PBE+D3(BJ) gives In$_4$Te$_2$SeS (Cm) a unit-cell edge length a of 16.92 Å, a lattice parameter b of 4.132 Å, a unit cell dimension c of 7.152 Å, a mass per unit volume of 5.538 g/cm^3, an avg. NN distance r$_{NN}$ of 2.704 Å and a lattice angle β of the conventional cell of 98.02 deg.
rVV10 predicts that silicon at a substitutional site (site 1 of 2) in graphite (carbon) (P6$_3$/mmc) (1-in-36 replacement) has a unit-cell edge length a of 2.495 Å, a unit cell dimension c of 6.781 Å, an average distance from the dopant site to its 3 nearest neighbors of 1.734 Å and a lattice volume change on a per-atom basis of 2.666 %.
r²SCAN gives a substitutional arsenic impurity at the selenium site (site 1 of 2) in ordered GeS$_{0.5}$Se$_{1.5}$ (C2) (16.7% As doping) a unit-cell edge length a of 10.94 Å, a lattice parameter b of 5.837 Å, a unit cell dimension c of 5.655 Å, an average distance from the dopant site to its 2 nearest neighbors of 2.436 Å and a lattice volume change on a per-atom basis of -2.400 %.
r²SCAN predicts that anti-CdCl2-type caesium oxide (R$\bar{3}$m) has a unit-cell edge length a of 4.189 Å, a unit cell dimension c of 20.26 Å, a mass per unit volume of 4.560 g/cm^3, an avg. NN distance r$_{NN}$ of 2.851 Å and a shortest interatomic distance of 2.851 Å. As measured, it has a = 4.256, c = 18.99 Å (X-ray powder diffraction) and a density of 4.65 g/cm³ (hexagonal, 298 K).
PBE predicts that N substituting for O in stishovite (SiO2) (P42/mnm) (25% N) has a unit-cell edge length a of 4.282 Å, a unit cell dimension c of 2.752 Å, an average distance from the dopant site to its 3 nearest neighbors of 1.834 Å and a lattice volume change on a per-atom basis of 3.269 %.
r²SCAN predicts that As substituting for O in SiGeN2O (P21) (25% As) has a unit-cell edge length a of 5.546 Å, a lattice parameter b of 4.963 Å, a unit cell dimension c of 5.561 Å, an average distance from the dopant site to its 2 nearest neighbors of 2.337 Å and a lattice volume change on a per-atom basis of 4.295 %.
PBE gives W$_3$MoGeSi$_7$ (I4mm) a unit-cell edge length a of 4.589 Å and a unit cell dimension c of 15.84 Å.
r²SCAN predicts that InGaAsSb (Pmm2) has a unit-cell edge length a of 4.296 Å, a lattice parameter b of 4.336 Å and a unit cell dimension c of 6.161 Å.
rev-vdW-DF2 gives PbSnSe$_3$ (R3m) a unit-cell edge length a of 4.039 Å, a unit cell dimension c of 28.92 Å, a mass per unit volume of 6.862 g/cm^3, an avg. NN distance r$_{NN}$ of 2.815 Å and an average interlayer spacing of 9.639 Å.
PBEsol gives InGa$_5$As$_6$ (Pmm2) a unit-cell edge length a of 4.065 Å, a lattice parameter b of 12.22 Å and a unit cell dimension c of 5.748 Å.
PBEsol predicts that LiGdSe$_2$ (R$\bar{3}$m) has a unit-cell edge length a of 4.055 Å and a unit cell dimension c of 19.10 Å.
PBEsol predicts that a substitutional boron impurity at the nitrogen site in delta′-dititanium nitride (1-in-10 replacement) has a unit-cell edge length a of 4.130 Å, a unit cell dimension c of 8.796 Å, an average distance from the dopant site to its 6 nearest neighbors of 2.116 Å and a lattice volume change on a per-atom basis of 1.431 %.
r²SCAN predicts that NaNCO (R3m) has a unit-cell edge length a of 3.561 Å and a unit cell dimension c of 15.07 Å. In experiments on it, a = 3.576, c = 15.1 Å.
PBE gives a substitutional indium impurity at the silicon site (site 1 of 2) in SnGeSi$_2$O$_8$ (Cmm2) (1-in-4 replacement) a unit-cell edge length a of 6.431 Å, a lattice parameter b of 6.467 Å, a unit cell dimension c of 5.936 Å, an average distance from the dopant site to its 6 nearest neighbors of 2.112 Å and a lattice volume change on a per-atom basis of 7.891 %.
LDA gives PdNiGe$_2$ (Pmc2$_1$) a unit-cell edge length a of 3.465 Å, a lattice parameter b of 5.947 Å, a unit cell dimension c of 5.468 Å, a mass per unit volume of 9.150 g/cm^3, an avg. NN distance r$_{NN}$ of 2.368 Å and a shortest interatomic distance of 2.342 Å.
PBE predicts that Sb substituting for Sn in a sheet of ZrSn2S6 (1 in 6) has a unit-cell edge length a of 3.686 Å, a lattice parameter b of 19.43 Å, a vertical distance between the top and bottom atoms of 3.012 Å, an average distance from the dopant site to its 6 nearest neighbors of 2.613 Å and a per-atom area change ΔA/A$_0$ of 0.341 %.
PBE gives a substitutional antimony impurity at the tin site (site 2 of 2) in Sn$_2$GeSiO$_8$ (Cmm2) (1-in-4 replacement) a unit-cell edge length a of 6.517 Å, a lattice parameter b of 6.531 Å, a unit cell dimension c of 6.112 Å, an average distance from the dopant site to its 6 nearest neighbors of 2.093 Å and a lattice volume change on a per-atom basis of 1.652 %.
r²SCAN gives HfAl2 (Fd-3m) a unit-cell edge length a of 7.425 Å.
PBEsol gives ordered Ga$_{0.5}$Al$_{0.5}$ (R$\bar{3}$m) a unit-cell edge length a of 2.880 Å and a unit cell dimension c of 14.09 Å.
PBE gives a substitutional phosphorus impurity at the carbon site (site 2 of 5) in TiSi$_4$C$_5$ (R3m) (1-in-20 replacement) a unit-cell edge length a of 3.166 Å, a unit cell dimension c of 39.30 Å, an average distance from the dopant site to its 4 nearest neighbors of 2.179 Å and a lattice volume change on a per-atom basis of 3.074 %.
PBE predicts that ordered Ga$_{0.75}$Al$_{0.25}$N (Cm) has a unit-cell edge length a of 10.58 Å, a lattice parameter b of 3.191 Å and a unit cell dimension c of 11.05 Å.
PBE predicts that Mg$_3$Zn$_4$O$_7$ (R3m) has a unit-cell edge length a of 3.268 Å and a unit cell dimension c of 55.93 Å.
PBEsol predicts that PaO2 (Fm-3m) has a unit-cell edge length a of 5.392 Å, a mass per unit volume of 11.14 g/cm^3, an avg. NN distance r$_{NN}$ of 2.335 Å and an average distance d$_{avg}$ from O to the 4 nearest atoms of 2.335 Å. Experimentally, it has a = 5.505 Å and a density of 10.472 g/cm³ (fcc).
PBE+D3(BJ) predicts that zirconium ditelluride (P$\bar{3}$m1) has a unit-cell edge length a of 3.876 Å, a unit cell dimension c of 6.540 Å, a mass per unit volume of 6.762 g/cm^3, an avg. NN distance r$_{NN}$ of 2.887 Å and an average interlayer spacing of 6.540 Å. As measured, it has a = 3.95, c = 6.63 Å (octahedral, metal-rich sample) and a density of 6.38 g/cm³.
PBEsol predicts that wurtzite cadmium selenide has a unit-cell edge length a of 4.308 Å and a unit cell dimension c of 7.031 Å. Measurements on it find a = 4.298 Å (hexagonal).
r²SCAN gives a substitutional bismuth impurity at the tin site in Cu3Ti-type Cu$_3$Sn (12.5% Bi doping) a unit-cell edge length a of 4.287 Å, a lattice parameter b of 5.511 Å, a unit cell dimension c of 4.838 Å, an average distance from the dopant site to its 12 nearest neighbors of 2.837 Å and a lattice volume change on a per-atom basis of 1.574 %.
r²SCAN predicts that CuPt-ordered Ga2PAs (R3m) has a unit-cell edge length a of 3.930 Å, a unit cell dimension c of 19.26 Å, a mass per unit volume of 4.745 g/cm^3, an avg. NN distance r$_{NN}$ of 2.384 Å and a shortest interatomic distance of 2.361 Å.
r²SCAN gives In substituting for Ir in RuIrSi2 (P4/mmm) (1 in 8) a unit-cell edge length a of 3.015 Å and a unit cell dimension c of 5.774 Å.
PBEsol gives Ga$_2$Al$_3$P$_2$As$_3$ (Cm) a unit-cell edge length a of 13.10 Å, a lattice parameter b of 3.951 Å, a unit cell dimension c of 9.672 Å, a mass per unit volume of 3.868 g/cm^3, an avg. NN distance r$_{NN}$ of 2.392 Å and a lattice angle β of the conventional cell of 119.5 deg.
PBEsol gives Ge3Si3N8 (R-3m) a unit-cell edge length a of 5.632 Å and a unit cell dimension c of 13.88 Å.
r²SCAN gives WTiSi$_2$ (P$\bar{6}$m2) a unit-cell edge length a of 2.961 Å and a unit cell dimension c of 7.812 Å.
PBEsol predicts that Sr$_2$Co$_2$O$_5$ (P4/mmm) has a unit-cell edge length a of 5.428 Å and a unit cell dimension c of 3.647 Å.